CrMnP2S6 (C2) was studied in HSE06, where its calculated E_gap equals 0.00 eV.

Na2O (P63/mmc) was studied in HSE06@PBE, where its calculated E_gap equals 2.99 eV.

Within rev-vdW-DF2, O₂SnZn (P4mm, No. 99) is found to have a calculated E_gap of 1.50 eV.

HfO₈Zr₃ (P-4m2, No. 115) (-2% uniaxial strain along [110]) was studied in HSE06@PBE, where its calculated E_gap equals 6.17 eV.

Within PBEsol, HfNNbO₃ (P2₁, No. 4) is found to have a calculated E_gap of 2.55 eV.

Within GFN1-xTB (tight binding), B₆N₅P (Cm, No. 8) (+2% biaxial strain in the (010) plane) is found to have a calculated E_gap of 3.22 eV.

Within HSE06@PBE, an isolated sheet of SeTeW is found to have a calculated E_gap of 1.74 eV.

W2MoSi6 (C2/m) (+1% biaxial strain in the (001) plane) was studied in PBEsol, where its calculated E_gap equals 0.00 eV.

Within r2SCAN, GeO₅W (I4mm, No. 107) is found to have a calculated E_gap of 2.32 eV.

When O2Ti (TiO2(B)) is measured, the band gap is 3.0 eV (n-type). O₂Ti (P3₁21, No. 152) was studied in GLLB-SC, where its calculated E_gap equals 5.86 eV.

Within PBE, N₂VW (Amm2, No. 38) (+3% uniaxial strain along [001], other dimensions held) is found to have a calculated E_gap of 0.00 eV.

Within PBE0@PBE, Cd₂Mg₆S₅Se₃ (P3m1, No. 156) (+3% biaxial strain in the (0001) plane, other dimensions held) is found to have a calculated E_gap of 2.93 eV.

Experiment gives MgO2Zn (alloy, P63mc) a band gap of 4.5 eV (film). MgO₂Zn (P-3m1, No. 164) (-1.2% uniaxial strain along [11-20]) was studied in HSE06@PBE, where its calculated E_gap equals 3.77 eV.

Within r2SCAN, BeSe₄Zn₃ (R3m, No. 160) is found to have a calculated E_gap of 2.29 eV.

Within PBE0@PBE, Hf₂KLaO₆ (Amm2, No. 38) (at 2 GPa) is found to have a calculated E_gap of 6.14 eV.

Within PBE, GeSi4C5 (I-4m2) is found to have a calculated E_gap of 1.62 eV.

Within GLLB-SC, C₁₄GeSi (Imm2, No. 44) (+0.75% biaxial strain in the (100) plane) is found to have a calculated E_gap of 2.14 eV.

Lu₄O₁₂Ti₃ (R-3, No. 148) (at 16 GPa) was studied in HSEsol, where its calculated E_gap equals 4.21 eV.

In experiments on GeO2 (rutile, P42/mnm) at ambient pressure, the band gap is 4.68 eV. Within HSE06, argutite (GeO₂) (at 5 GPa) is found to have a calculated E_gap of 3.82 eV.

AlGaSb₂ (P3m1, No. 156) was studied in r2SCAN, where its calculated E_gap equals 0.49 eV.

Within r2SCANh, Ge₂Si₂Sn (R3m, No. 160) (at 4 GPa) is found to have a calculated E_gap of 0.72 eV.

F₂InN₂Ta (P-4m2, No. 115) was studied in GW (G0W0@PBE), where its calculated E_gap equals 1.99 eV.

AgCaP (P-62m) was studied in r2SCAN, where its calculated E_gap equals 0.00 eV.

Cd₃S₄Se₂Zn₃ (P3m1, No. 156) was studied in PBE, where its calculated E_gap equals 0.68 eV.

Al₇Te₁₀ (R32, No. 155) was studied in PBE+D3(BJ), where its calculated E_gap equals 1.46 eV.

Within PBEsol, La₂O₇Zr₂ pyrochlore is found to have a calculated E_gap of 3.86 eV.

GeSc₂Te₄ (F222, No. 22) was studied in mBJ, where its calculated E_gap equals 0.48 eV.

SeTeV (P3m1, No. 156) (on the lattice of NbSeTe) was studied in PBE+D3(BJ), where its calculated E_gap equals 0.00 eV.

Within revPBE, AlGaN₂ (P3m1, No. 156) is found to have a calculated E_gap of 2.52 eV.

cubic perovskite NbO₃Sr (Pm-3m, No. 221) (-1% uniaxial strain along [001]) was studied in PBEsol, where its calculated E_gap equals 0.00 eV.

In the lab, unstrained Sb2SeTe2 (R-3m) shows a band gap of 0.34 eV (296 K, optical transmission). tetradymite-type Sb₂SeTe₂ (R-3m, No. 166) (+1.6% biaxial strain in the (0001) plane, other dimensions held) was studied in HSE06, where its calculated E_gap equals 0.00 eV.

Within PBE, Al₂C₃Zr₅ (R-3m, No. 166) (on the lattice of Ti5Al2C3) is found to have a calculated E_gap of 0.00 eV.